{"compound": "tetragonal SiCl₄", "space_group": "I4̄2m", "method": "rVV10", "volume [Å³ per atom]": 27}
{"compound": "rhombohedral AgTaF₆", "space_group": "R3̄m", "lab value": "AgTaF6 (P42/mcm): volume = 14.98 Å³/atom (diffraction)", "method": "r2SCAN", "volume [Å³ per atom]": 14}
{"compound": "KNbTe2", "space_group": "P63/mmc", "method": "BEEF-vdW", "volume [Å³ per atom]": 29}
{"compound": "NiAs-type NbS", "system": "-1.5% biaxial strain in the (10-10) plane", "lab value": "unstrained NbS (P63/mmc): volume = 15.42 Å³/atom (diffraction)", "method": "LDA", "volume [Å³ per atom]": 15}
{"compound": "hexagonal Mg₄IrPtAl₂", "space_group": "P6̄m2", "method": "PBEsol", "volume [Å³ per atom]": 17}
{"compound": "orthorhombic FePt", "space_group": "Fddd", "lab value": "FePt (P4/mmm): volume = 13.70 Å³/atom (diffraction)", "method": "r2SCAN", "volume [Å³ per atom]": 14}
{"compound": "tetragonal YZn₂Al₂", "space_group": "I4/mmm", "method": "r2SCAN", "volume [Å³ per atom]": 18}
{"compound": "AlBP2", "space_group": "P3m1", "system": "at 3 GPa", "method": "r2SCAN", "volume [Å³ per atom]": 16}
{"compound": "orthorhombic TaRuIrCo", "space_group": "Pmmm", "method": "LAK", "volume [Å³ per atom]": 14}
{"compound": "orthorhombic Ga₃P₂As", "space_group": "Pmn2₁", "method": "PBEsol", "volume [Å³ per atom]": 21}
{"compound": "Mn2BiS", "space_group": "R-3m", "method": "PBEsol", "volume [Å³ per atom]": 17}
{"compound": "trigonal AgCu₃In₂", "space_group": "P3m1", "method": "SCAN", "volume [Å³ per atom]": 16}
{"compound": "tetragonal MgTiGa₂", "space_group": "P4/mmm", "system": "+0.8% uniaxial strain along [001]", "method": "r2SCAN", "volume [Å³ per atom]": 16}
{"compound": "tetragonal SrAu₂CuSn", "space_group": "I4̄m2", "method": "r2SCAN+SOC", "volume [Å³ per atom]": 22}
{"compound": "MgSnPAs", "space_group": "Cc", "method": "B3PW91", "volume [Å³ per atom]": 26}
{"compound": "orthorhombic WFe₄", "space_group": "Fmmm", "method": "PET-OMat-S (machine-learned potential)", "volume [Å³ per atom]": 12}
{"compound": "rhombohedral Cs₃Sc₂AlSb₃H₃", "space_group": "R3", "method": "r2SCAN", "volume [Å³ per atom]": 32}
{"compound": "orthorhombic In₂AlBAs₄", "space_group": "Amm2", "system": "at 4 GPa", "method": "r2SCAN+D3(BJ)", "volume [Å³ per atom]": 22}
{"compound": "orthorhombic KCuTe", "space_group": "Cmcm", "lab value": "KCuTe (P63/mmc): volume = 28.57 Å³/atom (diffraction)", "method": "PBEsol", "volume [Å³ per atom]": 40}
{"compound": "monoclinic HfSn₂S₅Se", "space_group": "Cm", "system": "-4.5% uniaxial strain along [001]", "method": "optB88-vdW", "volume [Å³ per atom]": 24}
{"compound": "orthorhombic MnFeCoSn", "space_group": "Pmmm", "method": "r2SCAN", "remark": "doubtful", "volume [Å³ per atom]": 14}
{"compound": "rhombohedral Sc₂TeS", "space_group": "R3m", "system": "-2% biaxial strain in the (11-20) plane", "method": "BEEF-vdW", "volume [Å³ per atom]": 21}
{"compound": "L12 PtPd₃", "space_group": "Pm3̄m", "system": "-1% biaxial strain in the (001) plane", "method": "PET-OMat-S (machine-learned potential)", "volume [Å³ per atom]": 15}
{"compound": "tetragonal In₄PAs₂Sb", "space_group": "P4̄m2", "method": "PET-OMAD-S (machine-learned potential)", "volume [Å³ per atom]": 29}